1. cubic ordered MgHf₀.₅Zr₀.₅O₃ [Fm3̄m, #225]: DFT-PBEsol volume 13 Å³ per atom
2. SrFe2HfO6 [R32]: DFT (LDA) calculated band gap 0.0 eV
3. AsCd₂I, two-dimensional structure: PBE+D3(BJ) (remark: doubtful: it includes the strain energy of another functional's geometry) energy of formation -0.2 eV per atom
4. rhombohedral ordered GaTe₀.₅Se₀.₅ [R3m, #160], biaxially strained by -0.75% in the (0001) plane: HSE06@PBE calculated smallest direct gap 0.970 eV [measured: GaTe0.5Se0.5 (alloy, monoclinic, C2/m): band gap = 1.8 eV (nanostructure, photoluminescence)]
5. monoclinic AlAs₂In₅P₄ [Cm, #8]: DFT-r2SCAN volume 26 Å³ per atom
6. rhombohedral CdPbSe₂ [R3̄m, #166]: DFT-PBE energy of formation -0.5 eV per atom
7. hexagonal beryllium [P6₃/mmc, #194]: PET-OMat-S (machine-learned potential) volume 8 Å³ per atom [measured: volume = 8.11 Å³/atom (diffraction)]
8. tetragonal BaCdSb₂ [I4/mmm, #139], biaxially strained by -1.5% in the (001) plane: DFT-PBEsol volume 30 Å³ per atom
9. orthorhombic Cl₄CuGa [Cmmm, #65], under an applied pressure of 6 GPa: PBE+D3 volume 19 Å³ per atom [measured: Cl4CuGa (P-42c) at ambient pressure: volume = 24.90 Å³/atom (288 K, diffraction)]
10. trigonal ordered Sn₁.₅Si₀.₅C [P3m1, #156], under an applied pressure of 3 GPa: AM05 density of states within about 0.2 eV of the Fermi level 0.342 states/eV per atom
11. cobalt dichloride, two-dimensional structure, +2% in-plane uniaxial strain perpendicular to the shortest lattice vector, other dimensions fixed: DFT-PBE net moment 1.0 μB per atom
12. tetragonal ordered LiTa₀.₅Nb₀.₅O₃ [P4/m, #83], under an applied pressure of 2 GPa: HSE06@PBE calculated smallest direct gap 4.226 eV
13. monoclinic GeO₂Zn [C2/m, #12], under an applied pressure of 6 GPa: LDA (VWN) calculated smallest direct gap 1.558 eV
14. CsCl-type MnZn: DFT-PBEsol density of states within about 0.4 eV of the Fermi level 0.647 states/eV per atom, largest spin moment on one atom 3.071 μB [measured: Mn0.50Zn0.50 (alloy, β1, CsCl type, Pm-3m): ordered moment = 3.4 μB (for Mn, canted, total Mn moment, neutron diffraction)]
15. tetragonal AlBiLu₂O₆ [I4/m, #87]: DFT-PBEsol (remark: doubtful) hole mass (harmonic mean over directions) 2.700 m_e
16. W7Mo [C2/m], +1.5% biaxial strain in the (001) plane: DFT-PBE density of states within about 0.2 eV of the Fermi level 0.500 states/eV per atom, energy relative to the unstrained cell 10.98 meV/atom, mean in-plane stress, positive in tension 7.423 GPa
17. trigonal ordered In₀.₂₅Ga₀.₇₅S [P3m1, #156], -3% [11̄00] uniaxial strain: PBE+D3(BJ) energy relative to the unstrained cell 6.020 meV/atom, uniaxial stress, positive in tension -2.746 GPa
18. monoclinic zinc tin trioxide [C2/m, #12], under an applied pressure of 1.5 GPa: DFT-PBE (remark: doubtful: the differences between the cells may be largely numerical noise or rounding) mean electron mass 0.16 electron masses
19. monoclinic ordered Sn₀.₅Ge₀.₅S₀.₂₅Se₀.₇₅ [Pm, #6]: DFT-r2SCAN hole mass (harmonic mean over directions) 0.571 m_e
20. orthorhombic Al₂HfO₆Sr [Imm2, #44]: vdW-DF2 calculated smallest direct gap 4.049 eV
21. B2 rubidium chloride, biaxially strained by +0.5% in the (110) plane: PET-OMat-S (machine-learned potential) energy relative to the unstrained cell 0.143 meV/atom, mean in-plane stress, positive in tension 0.140 GPa
22. tetragonal AuMg₂Ni [P4/mmm, #123], biaxially strained by +0.5% in the (110) plane: PET-OMAD-S (machine-learned potential) (remark: doubtful: it relaxed to a cell whose proportions differ from the given one's by over 8%) volume 16 Å³ per atom
23. cubic ordered Ge₂.₅Si₀.₅N₄ [F4̄3m, #216]: GLLB-SC (remark: doubtful) hole mass (harmonic mean over directions) 0.803 m_e
24. cubic BaTiO3 [Pm-3m], +2.4% biaxial strain in the (001) plane, other dimensions held: DFT-PBEsol energy relative to the unstrained cell 17.00 meV/atom, mean in-plane stress, positive in tension 8.896 GPa